Simulation summary

We ran DFT (PBE) on a sheet of WSeTe and found that its calculated smallest direct gap is 1.506 eV.

When BPO4 (P1) (-2% biaxial strain in the (001) plane) is calculated with HSE06@PBE, the calculated smallest direct gap is 7.804 eV.

We ran vdW-DF-cx on SrCaNF (R3m) (+1% (0001) biaxial strain) and found that its calculated smallest direct gap is 1.901 eV.

When wurtzite CdS (P63mc) (+2.25% shear strain between [11-20] and [0001]) is calculated with DFT (PBE), the calculated smallest direct gap is 1.083 eV. Experimentally, unstrained CdS (greenockite, P63mc) has a band gap of 2.4 eV.

When Cu₃KO₂ (R-3m) is calculated with HSE06 hybrid DFT, the calculated smallest direct gap is 3.042 eV.

When GaIn₂ScN₄ (P3m1) (at 10 GPa) is calculated with HSE06 hybrid DFT, the calculated smallest direct gap is 2.103 eV.

We ran HSE06@PBE on WO₃ (P-42₁m) and found that its calculated smallest direct gap is 2.764 eV. Experimentally, WO3 (P21/c) has a smallest direct gap of 3.5 eV (direct optical gap, photoelectrochemical).

When zinc-blende BP is calculated with GW (G₀W₀@PBEsol), the calculated smallest direct gap is 4.314 eV. When BP (F-43m) is measured, the smallest direct gap is 4.25 eV (film, photo- and electroreflectance).

We ran PBE0 on MgPbS₂ (I4/mcm) and found that its calculated smallest direct gap is 0.876 eV.

We ran HSE06 hybrid DFT on Mg2TiGeO6 (R3) (+1% biaxial strain in the (0001) plane) and found that its calculated smallest direct gap is 4.854 eV.

When Cu2ZnGeTe4 (I-4) (-0.8% biaxial strain in the (001) plane) is calculated with HSE06 hybrid DFT, the calculated smallest direct gap is 0.693 eV.

We ran GW (G₀W₀@PBE) on rock-salt LiCl (at 3 GPa) and found that its calculated smallest direct gap is 9.544 eV. Experimentally, LiCl (rock-salt, Fm-3m) at ambient pressure has a band gap of 9.5 eV (approximate).

When a 2D slab of W₂Se₃Te is calculated with RPBE, the calculated smallest direct gap is 1.411 eV.

When ZrSi₃O₈ (Cmmm) is calculated with DFT (PBEsol), the calculated smallest direct gap is 2.872 eV.

We ran LAK on ZrSi₅N₈ (Pm) (+3% (010) biaxial strain) and found that its calculated smallest direct gap is 2.619 eV.

We ran HSE03 on AlIn₂As₃ (P3m1) and found that its calculated smallest direct gap is 0.898 eV.